Calculated properties

DFT-PBE gives Be (P63/mmc) (at 3 GPa) a near-Fermi-level density of states (DOS, window half-width ≈ 0.2 eV) of 0.058 states/eV per atom.
MACE-MPA-0 (machine-learned potential) gives lithium iodide (LiI) (Fm-3m) (+1% uniaxial strain parallel to [001]) a volume of 27.8 Å³ per atom. When unstrained LiI (Fm-3m) is measured, the volume is 27.00 Å³/atom (diffraction).
GFN1-xTB (tight binding) predicts that wurtzite indium(III) nitride (P63mc) has a volume of 17.4 Å³ per atom. As measured, it has a volume of 15.39 Å³/atom (diffraction).
PET-OMAD-S (machine-learned potential) gives A-lanthanum(III) oxide (at 6 GPa) (remark: doubtful: it relaxed to a cell whose proportions differ from the given one's by over 8%; without LO-TO splitting) a highest Γ-point phonon frequency of 431 cm^-1. When La2O3 (P-3m1) at ambient pressure is measured, the highest zone-centre phonon is 408 cm⁻¹ (single crystal, Raman spectroscopy).
DFT-PBEsol gives PdAs2 (Pa-3) a ν (Hill average) of 0.314, an isotropic aggregate VP of 5.064 km/s, a transverse wave speed cT in a polycrystalline solid of 2.636 km/s and a Debye temperature (elastic) of 335.2 K.
DFT (LDA) predicts that Ru2Si (P-62m) (lattice fixed to that of Pd2Si) has a net spin moment of 0.00 Bohr magnetons per atom.
DFT-PBEsol gives niningerite (magnesium sulphide) (-1.5% uniaxial strain parallel to [110]) a bulk elastic modulus of 81 GPa. In the lab, MgS (Fm-3m) shows a bulk modulus of 78.9 GPa (powder, high-pressure equation of state).
PET-OMAD-S (machine-learned potential) predicts that In2GaSb3 (I-4m2) (remark: without LO-TO splitting) has a highest Γ-point phonon frequency of 198 cm^-1.
DFT-PBEsol predicts that AlIn3P4 (P-43m) has a formation energy per atom of -0.29 eV/atom.
DFT-r2SCAN predicts that hcp magnesium metal has a near-Fermi-level density of states (DOS, window half-width ≈ 0.4 eV) of 0.356 states/eV per atom, a Drude plasma energy ħω_p averaged over directions of 7.390 eV, an in-plane Drude plasma frequency of 7.148 eV, a c-axis unscreened plasma energy of 7.850 eV, a directionally averaged resistivity–mean free path product of 10.50 10⁻¹⁶ Ω m² and an ab-plane ρ × λ of 10.98 10⁻¹⁶ Ω m².
GFN1-xTB (tight binding) predicts that anatase titania (I41/amd) ((110)-plane biaxial strain: +3%) has a volume of 10.6 Å³ per atom. Experiment gives unstrained TiO2 (I41/amd) a volume of 11.36 Å³/atom (diffraction).
PET-MAD-S 1.6 (machine-learned potential) gives CaZn2P2 (P-3m1) a volume of 19.0 Å³ per atom. In experiments on it, the volume is 19.31 Å³/atom (diffraction).
EAM (force field) predicts that CoCuAl3 (P3m1) has a minimum optical phonon frequency ω_min at the Γ point (imaginary modes negative) of 105.8 cm^-1.
GW (G0W0 from PBE) predicts that potassium hexafluoroaurate(V) (KAuF6) (R-3m) has a calculated band gap of 5.84 eV.
DFT (LDA) predicts that zincite (zinc(II) oxide) has a volume of 11.4 Å³ per atom. In experiments on ZnO (P63mc), the volume is 11.90 Å³/atom (293 K, diffraction).
DFT-PBEsol gives BeHgS2 (R3m) (uniaxial [0001] strain of +3.6%, laterally clamped) an electron effective mass of 0.10 m_0.
DFT-PBEsol gives 2H-SiC (P63mc) (at 6 GPa) (remark: without LO-TO splitting) a highest Γ-point phonon frequency of 854 cm^-1. When SiC (3C (zinc blende), F-43m) at ambient pressure is measured, the highest zone-centre phonon is 797.5 cm⁻¹ (292 K, FTIR reflectance).
DFT-PBEsol gives AgZnP (F-43m) a volume of 17.2 Å³ per atom.
DFT-PBE gives fluorite-type scandium(II) hydride a near-Fermi-level density of states (DOS, window half-width ≈ 0.2 eV) of 0.236 states/eV per atom and a Fermi velocity averaged over the Fermi surface of 5.624 10⁵ m/s.
Stillinger-Weber (force field) gives Zn2STe (R3m) (+2.25% (0001) biaxial strain, out-of-plane dimension fixed) a total energy per atom referenced to zero strain of 17.54 meV atom⁻¹ and an average in-plane stress (tensile positive) of 4.706 GPa.
PET-OMAD-S+D3(BJ) (machine-learned potential) gives GeSiC2 (R3m) ((0001)-plane biaxial strain: +2%) a mean κ_lat (T = 300 K) of 153.4 W m⁻¹ K⁻¹, a phonon thermal conductivity κph in the plane normal to c at 300 K of 174.9 W m⁻¹ K⁻¹, a κL,c(300 K) of 110.5 W m⁻¹ K⁻¹ and an average lattice thermal conductivity of the isotopically pure crystal at 300 K of 202.2 W m⁻¹ K⁻¹.
WC predicts that molybdenum (Mo) (Im-3m) (at 5 GPa) has a calculated band gap of 0.00 eV. Measurements on Mo (Im-3m) at ambient pressure find a band gap of 0 eV (a metal, no gap).
DFT-PBE predicts that TiSi2C3 (I-4m2) ((001)-plane biaxial strain: +1%) has a volume of 11.6 Å³ per atom.
AM05 gives ferroelectric LN (R3c) (remark: doubtful) an electron effective mass of 1.28 m_0.
DFT-r2SCAN gives NbTaC2 (P4/nmm) a formation energy per atom of -0.72 eV/atom.
DFT-PBEsol predicts that CoGa (Pm-3m) (on the lattice of RuGa) has a near-Fermi-level density of states (DOS, window half-width ≈ 0.2 eV) of 0.689 states/eV per atom, a Fermi velocity averaged over the Fermi surface of 2.717 10⁵ m/s, a spin polarisation in the vicinity of the Fermi level of 38.89 % and a max. atomic spin moment ms of 0.236 Bohr magnetons.
PET-MAD-S 1.6+D3(BJ) (machine-learned potential) gives zinc-blende CdTe (F-43m) (at 1 GPa) a volume of 33.7 Å³ per atom. In the lab, CdTe (F-43m) at ambient pressure shows a volume of 34.01 Å³/atom (diffraction).
PBEsol on HSE06 bands + SOC gives zinc-blende gallium(III) arsenide (F-43m) ((001)-plane biaxial strain: -3%) an electron mobility (directional average, 300 K) of 7308 cm2/V·s, an electron mobility at 300 K averaged over directions in the strained plane of 7504 cm2/V·s, an electron mobility perpendicular to the strained plane at 300 K of 6916 cm2/V·s, a hole mobility μh at 300 K (averaged over directions) of 1073 cm2/V·s, an average hole drift mobility in the plane of strain at 300 K of 1260 cm2/V·s and a component of the hole mobility tensor normal to the strained plane at 300 K of 700.8 cm2/V·s. As measured, unstrained GaAs (F-43m) has an electron mobility of 9000 cm²/(V s) (295 K, Hall mobility). As measured, unstrained GaAs (zincblende, F-43m) has a hole mobility of 400 cm²/(V s) (300 K, pure).
DFT-PBEsol gives AgTlI2 (I4/mcm) a calculated direct gap Eg,dir of 1.227 eV.
PET-OMAD-S (machine-learned potential) gives TiAgIrAl (F-43m) (remark: without LO-TO splitting) a highest Γ-point phonon frequency of 283 cm^-1.
DFT-PBEsol gives InGa2AlP4 (P-4m2) a bulk elastic modulus of 80 GPa.
GW (G0W0 from PBE) gives wurtzite boron monophosphide a calculated direct gap Eg,dir of 3.597 eV. In experiments on BP (F-43m), the smallest direct gap is 4.25 eV (film, photo- and electroreflectance).